crystal; space group; case; experiment; theory; remark; result
D022 TiAl3; I4/mmm; (100) surface, 7.6 Å film; -; DFT (PBE); -; density of electronic states g(E) within roughly 0.2 eV on either side of the Fermi level 0.740 states/eV per atom
Cd5STe4; Cm, No. 8; neutral Cd-site vacancy (V(Cd)) (site 2 of 5), 30 atoms per supercell; -; r2SCAN meta-GGA; -; "mean outward relaxation of the nearest neighbours around the defect 0.112 Å; max. displacement of host atoms 0.307 Å"
MgAl2O4; R3m; Hg substituting for Al (4-fold site), 1 in 8; -; DFT (PBEsol); -; "lattice parameter along the a axis 5.765 Å; length of lattice vector c 14.53 Å; ⟨d_NN⟩ (dopant site, 4-fold coordination) 2.155 Å; per-atom volume change ΔV/V_0 5.313 %"
AlGaNAs; P3m1, No. 156; -; -; DFT (PBE); -; "density of electronic states g(E) within roughly 0.2 eV on either side of the Fermi level 0.136 states/eV per atom; average Fermi velocity 3.875 10⁵ m/s"
monoclinic ZrO2(010) surface; -; film thickness 7.8 Å; bulk ZrO2 (monoclinic, P21/c): smallest direct gap 5.3 eV (electron energy loss spectroscopy); DFT (PBE); -; calculated minimum vertical band gap 1.998 eV
NbSeSBr2; C2/m, No. 12; isolated sheet, 1-layer-thick film; -; PBE+D3(BJ); doubtful; harmonic mean of the directional hole effective masses 2.096 m₀
Sc2Ge2Te5; P-3m1, No. 164; Sb at the Te position (Sb(Te)) (next to 3 Sc), on 1 of 20 sublattice sites; -; rev-vdW-DF2; -; "lattice parameter along the a axis 4.157 Å; length of lattice vector c 17.05 Å; ⟨d_NN⟩ (dopant site, 3-fold coordination) 2.865 Å; per-atom volume change ΔV/V_0 -0.645 %"
hcp Pb; P63/mmc; (0001) surface, 14.6 Å film; Pb (Fm-3m): work function 4 eV (value at 0 K); WC; -; workfunction 3.62 eV